compound & symmetry & case & experiment & functional & remark & result \\
\hline
orthorhombic GeNi$_{2}$SiTi$_{2}$ & Pmn2$_{1}$ & - & - & PBE & - & a-axis length 3.707 Å; unit-cell parameter b 6.222 Å; c-axis length 7.096 Å; ρ$_{calc}$ 6.369 g/cm3; mean nearest-neighbour distance 2.422 Å; shortest nearest-neighbor distance 2.323 Å \\
hexagonal FeNi(11$\bar{2}$0) surface & P$\bar{6}$m2 & thickness t = 7.4 Å & - & PBE & - & net spin moment 1.69 Bohr magnetons per atom \\
rhombohedral AsEuISr(11$\bar{2}$0) surface & R3m & thickness t = 4.5 Å & - & PBEsol & - & mean nearest-neighbour distance 2.941 Å; film thickness t from the outermost nuclear positions 2.688 Å; shortest nearest-neighbor distance 2.830 Å \\
rutile O$_{2}$Ti(100) surface & P4$_{2}$/mnm & thickness t = 11.6 Å & - & PBE & - & mean nearest-neighbour distance 1.885 Å; film thickness t from the outermost nuclear positions 11.21 Å; shortest nearest-neighbor distance 1.846 Å \\
TiNiCuZn & P4mm & Fe substituting for Ni, 25% Fe & - & MS2 & - & DOS within ~0.4 eV of E$_{F}$ 0.713 states/eV per atom \\
rhombohedral AlB$_{5}$N$_{6}$ & R3 & neutral N vacancy (site 1 of 4), supercell size: 48 atoms & - & mBJ & - & calculated width of the largest electronic gap close to E$_{F}$ 2.080 eV; calculated HOMO-LUMO gap 1.458 eV \\
trigonal Ga$_{4}$S$_{2}$SeTe & P3m1 & neutral Ga vacancy (site 2 of 4), 32-atom host supercell, chemical potentials taken from the elemental phases & - & optB88-vdW & doubtful: it includes the strain energy of another functional's geometry & energy of formation 2.62 eV \\
Si3GeSn2 & Imm2 & (100) surface, 4.2 Å film, hydrogen-capped & - & RPBE & - & CBM depth below vacuum 3.43 eV \\
InAlO3 & R3c & Zn substituting for In, 1 in 8 & - & PBEsol & - & a-axis length 5.128 Å; c-axis length 13.33 Å; average distance from the dopant site to its 6 nearest neighbors 2.146 Å; ΔV$_{atom}$/V$_{atom}$ -0.899 % \\
L10 CuNi & P4/mmm & (110) surface, 12.2 Å film & - & PBEsol & - & E$_{surf}$ 2.30 J m-2 \\
Si2Ge4As3P3 & - & sheet & - & PBE & doubtful & VBM depth below vacuum 5.35 eV \\
rhombohedral BrMg$_{2}$P(11$\bar{2}$0) surface & R3m & thickness t = 16.9 Å & - & PBE+D3(BJ) & - & CBM depth below vacuum 4.18 eV \\
3R-MoS$_{2}$ & R3m & 2D form, layer count 2 & MoS2 (2H monolayer, P63/mmc): ionisation energy 6.02 eV (monolayer, UPS) & HSE06@PBE & doubtful & VBM depth below vacuum 5.61 eV \\
hexagonal CIn(0001) surface & P6$_{3}$/mmc & thickness t = 5.0 Å & - & PBEsol & - & mean nearest-neighbour distance 2.213 Å; film thickness t from the outermost nuclear positions 2.546 Å; shortest nearest-neighbor distance 2.213 Å \\
orthorhombic ordered Ge$_{0.5}$Si$_{0.5}$O$_{2}$ & Cmmm & - & - & r²SCAN+rVV10 & - & calculated width of the largest electronic gap close to E$_{F}$ 3.955 eV; calculated HOMO-LUMO gap 3.955 eV \\
N-phase NaNbO$_{3}$(11$\bar{2}$0) surface & - & thickness t = 5.5 Å & - & PBE & doubtful: it includes the strain energy of another functional's geometry & E$_{surf}$ 0.67 J m-2 \\
chalcopyrite CaGeN$_{2}$ & - & - & - & r²SCAN+D3(BJ) & doubtful: it includes the strain energy of another functional's geometry & enthalpy of formation -0.88 eV per atom \\
Mg2BeCd2Te5 & R3m & - & - & PET-OMat-S (machine-learned potential) & - & minimum optical phonon frequency ω$_{min}$ at the Γ point (imaginary modes negative) 21.35 cm-1 \\
Sn5Ge3 & P-43m & - & - & r²SCAN & doubtful: it includes the strain energy of another functional's geometry & alloy formation energy referenced to the Fd$\bar{3}$m phases of germanium and tin 41.09 meV per atom \\
monoclinic ClKO$_{3}$ & - & F-for-Cl substitution, 1 of 8 replaced & - & r²SCAN+D3(BJ)-ATM & - & energy of substitution 3.65 eV \\
hexagonal Cd$_{3}$Sc & P6$_{3}$/mmc & neutral native Cd interstitial, 24-site supercell, μ_Cd at the Cd-rich limit & - & r²SCAN+rVV10 & doubtful: it includes the strain energy of another functional's geometry & energy of formation 2.14 eV \\
tetragonal Mg$_{2}$N$_{4}$SiSn(100) surface & I$\bar{4}$ & thickness t = 9.5 Å & - & PBE & - & mean nearest-neighbour distance 1.874 Å; film thickness t from the outermost nuclear positions 8.735 Å; shortest nearest-neighbor distance 1.725 Å \\
monoclinic TaW & P2/m & - & - & r²SCAN & - & DOS within ~0.2 eV of E$_{F}$ 0.730 states/eV per atom \\
MoCo2B4 & Immm & (001) surface, 18.6 Å film & - & r²SCAN & doubtful: it includes the strain energy of another functional's geometry & E$_{surf}$ 2.54 J m-2 \\
monoclinic C$_{5}$Ge$_{3}$Si$_{4}$Sn$_{4}$ & Pm & - & - & r²SCAN & - & DOS within ~0.4 eV of E$_{F}$ 0.117 states/eV per atom \\
Ca2NCl & R-3m & (11-20) surface, 10.9 Å film & - & r²SCAN+D3(BJ)-ATM & - & CBM depth below vacuum 1.37 eV \\
MgSnO2 & P21/m & (010) surface, 7.1 Å film & - & PBEsol & - & calculated minimum direct band gap 1.718 eV \\
monoclinic ordered Mg$_{0.2}$Zn$_{0.8}$Te & Cm & neutral Te vacancy (site 3 of 5), supercell size: 30 atoms & - & r²SCAN & - & average nearest-neighbor outward relaxation at the defect site -0.324 Å; largest displacement of a host atom 0.519 Å \\
trigonal Al$_{3}$Ni$_{2}$Ti & P$\bar{3}$m1 & - & - & PBEsol & - & DOS within ~0.2 eV of E$_{F}$ 0.827 states/eV per atom \\
tetragonal C$_{2}$Sr(110) surface & I4/mmm & thickness t = 5.8 Å & - & PBE & - & VBM depth below vacuum 4.63 eV \\
MnP-type PtSi(001) surface & - & thickness t = 8.9 Å & PtSi (Pnma): work function 5.4 eV (approximate mid-value of reported values) & PBEsol & - & vacuum work function 4.85 eV \\
hexagonal CMo(10$\bar{1}$0) surface & P6$_{3}$/mmc & thickness t = 10.0 Å & - & PBEsol & - & E$_{surf}$ 2.50 J m-2 \\